Simulation summary

At the HSE06 level, kotulskite (PdTe) in P63/mmc shows a computed energy gap of 0.0 eV. As measured, it has a band gap of 0 eV (a metal, no gap). According to HSEsol, Au6PdHg in I4/mmm has a computed energy gap of 0.0 eV.